Calculated properties

At the r2SCAN level, a neutral missing Zn atom (9-fold site) in Al<sub>7</sub>Zn<sub>4</sub>Y<sub>3</sub> (P-1) (28-site supercell) shows an average outward displacement of the defect's nearest neighbors of -0.086 Å and a maximum host-atom displacement of 0.311 Å.
According to GAM, nickel tantalate (P4<sub>2</sub>/mnm) has a maximum local spin moment of 1.549 μB. Experimentally, it has an ordered moment of 1.93 μB (for Ni, at 2 K, by neutron diffraction, on a powder).
According to PBEsol, Bi substituting for P in Ta3AsP2 (P-6m2) (1 in 8) has a substitutional energy of 4.29 eV.
According to r2SCAN, the (101) Al<sub>3</sub>FeMn<sub>2</sub> surface (P4/mmm) (8.1 Å thick) (remark: doubtful) has a net magnetization of 1.25 μB per atom.